Computed values

| Formula | Space group | System | Functional | Result | lab value |
|---|---|---|---|---|---|
| monoclinic CsTa2O5(OH) | Cc | - | r2SCAN meta-GGA | mean atomic volume 14.8 A^3/atom | - |
| monoclinic KHf2S4 | P2/m | - | r2SCAN+rVV10 | mass density 5.07 g/cm^3; energy above the convex hull of competing phases -10 meV atom⁻¹; E_coh 5.62 eV/atom; electronic DOS g(EF) 0.31 per eV per atom | - |
| tetragonal TiF4 | I4/mmm | - | r2SCAN meta-GGA | mass density 3.36 g/cm^3; E_coh 5.21 eV/atom | TiF4 (Pnma): density 2.798 g/cm³ (293.7 K), cohesive energy 5.06 eV per atom (heats of formation) |
| orthorhombic BaYCuS3 | Cmcm | - | r2SCAN, of the electrons alone | refraction index 2.456; birefringence magnitude 0.159 | - |
| hexagonal RbC8 | P6/mmm | - | r2SCAN meta-GGA | mass density 2.48 g/cm^3; energy above the convex hull of competing phases 5 meV atom⁻¹; E_coh 6.90 eV/atom; electronic DOS g(EF) 0.24 per eV per atom | - |
| trigonal Na3BaYbN | P3m1 | - | r2SCAN meta-GGA | E_form -0.38 eV/atom | - |
| hexagonal ZnIn2S4 | P6_3mc | - | r2SCAN+rVV10 | conduction-band density of states effective mass 0.17 m0; effective electron mass mn* in the direction of lowest mass 0.17 m0; electron effective mass in the heaviest direction 0.19 m0; CB to CB+1 separation ΔE at the CBM k-point 0.58 eV; hole DOS mass 2.38 m0; mh* along the lightest direction 0.54 m0 | - |
| Ti3Ta2Sb | P4/mmm | - | r2SCAN meta-GGA | E_form -0.19 eV/atom | - |
| NaVMoO6 | P3 | - | r2SCAN meta-GGA | E_form -2.29 eV/atom | - |
| cubic PdHg2 | Fm-3m | - | DFT (PBEsol) | E_form -0.06 eV/atom | - |
| layered hexagonal MgMoN2 | - | - | r2SCAN meta-GGA | mass density 6.38 g/cm^3; energy above the convex hull of competing phases -217 meV atom⁻¹; E_coh 5.30 eV/atom | - |
| monoclinic Tl3AgTe2 | P2_1/c | - | r2SCAN+rVV10 | wavenumber of the lowest optical phonon at the Γ point 21 1/cm; highest Γ-point phonon frequency including LO–TO splitting 128 1/cm | - |
| fluorite-type PdH2 | - | - | r2SCAN meta-GGA | mass density 8.25 g/cm^3; energy above the convex hull of competing phases 125 meV atom⁻¹; E_coh 2.87 eV/atom; electronic DOS g(EF) 0.03 per eV per atom | - |
| orthorhombic ScMoB4 | Cmmm | - | DFT-LDA | TD-DFT optical penetration depth δp at λ = 30.4 nm 9.0 nm; TD-DFT optical penetration depth δp at λ = 58.4 nm 9.3 nm; TDDFT reflectance at 30.4 nm 3.22 %; TDDFT reflectance at 58.4 nm 25.6 % | - |
| tetragonal SrIn3Ge | I4mm | compare: mixture | PBE against the same mixture | PBE energy relative to the mixture of competing phases 50 meV atom⁻¹ | - |
| orthorhombic Zn2PCl | Pna2_1 | - | r2SCAN meta-GGA | mass density 3.72 g/cm^3; energy above the convex hull of competing phases 19 meV atom⁻¹; E_coh 2.58 eV/atom | - |
| monoclinic Li4CuCl5 | C2/c | - | r2SCAN+rVV10 | E_form -1.79 eV/atom | - |
| orthorhombic Ca4MgGe2N6 | Fddd | - | r2SCAN meta-GGA | mass density 3.70 g/cm^3; E_coh 4.46 eV/atom | - |
| hexagonal Ag3Sn | P6_3/mmc | - | r2SCAN meta-GGA | r2SCAN full-QHA average linear CTE at 300 K 30.1 ppm/°C; r²SCAN fraction of the positive part of CTE(300 K) compensated by modes with γi < 0 0.0 %; product of the modulus of elasticity E and the squared mean coefficient of linear thermal expansion at 300 K from r²SCAN 37.6 J/(m³ K²) | Ag3Sn (Pmmn): linear thermal expansion coefficient 22.2 10⁻⁶/K (289 to 509 K) |
| monoclinic RbCd(NO2)3 | C2 | - | r2SCAN meta-GGA | mean atomic volume 16.7 A^3/atom | RbCd(NO2)3 (R3): volume 14.11 Å³/atom (diffraction) |
| CrSI | P42/mmc | transition: Curie | r2SCAN+rVV10 fit to orders, mean field | TC^MFA (total-energy mapping) 262 K | - |
| triclinic ScCO3(OH) | P-1 | - | r2SCAN+D4 | net magnetic moment μ 0.00 Bohr magnetons per atom | - |
| K4P2S6 | C2/m | - | r2SCAN meta-GGA | mass density 1.82 g/cm^3; E_coh 3.37 eV/atom | - |
| orthorhombic PdBr4Cl2 | Immm | - | r2SCAN+rVV10 | principal component of the electric field gradient at the bromine nucleus 105.88 10²¹ V/m²; ηQ(Br) 0.01; bromine-79 nuclear quadrupole resonance (NQR) frequency 395.15 MHz; ⁷⁹Br nuclear quadrupole coupling constant 790.3 MHz | - |
| Ga2B3N3Te2 | P3 | - | HSE06+D3 | E_form -0.86 eV/atom | - |
| geikielite (MgTiO3) | R-3 | - | DD-r2SCANH | calculated energy band gap 6.18 eV | band gap 3.7 eV (geikielite) |
| tetragonal PdTe5 | P4/mmm | wavelength: 532, thickness: 10 | DFT (PBEsol) | reflectance at 532 nm 86 %; localised surface plasmon Q factor (−ε1/ε2) for 532 nm light 2.69; lightness L* 94; CIELAB a* -1; b* component in CIE L*a*b* color space 5; C* (CIE L*C*h) 5 | - |
| monoclinic Na2Ti2O5 | C2/m | - | r2SCAN, at 0 K, by one route | spontaneous polarisation 0.0 μC cm⁻² | - |
| layered LiCoO2 | R-3m | - | r2SCAN+U | calculated energy band gap 2.86 eV | - |
| tetragonal Hg2GeTe4 | I-4 | - | HSE06 with spin-orbit coupling | uniaxial spin fraction at the CB edge (HSE06) 50 %; spin splitting at the bottom of the conduction band with the HSE06 hybrid functional 0.000 meV; HSE06 band gap including spin-orbit coupling 0.54 eV; HSE06 spin splitting at the valence band maximum 5 meV; HSE06 valence-band split-off energy 0.891 eV; HSE06 Rashba coefficient αR at the CBM 0.21 eV Å | band gap 0.4 eV (polycrystal, Goldsmid-Sharp estimate from the measured Seebeck maximum) |
| hexagonal MgGa2 | P6_3/mmc | - | r2SCAN meta-GGA | mean atomic volume 18.4 A^3/atom | volume 19.01 Å³/atom (diffraction) |
| kesterite-type Cu2ZnGeSe4 | - | - | r2SCAN meta-GGA | electron effective mass m* 0.08 m0 | - |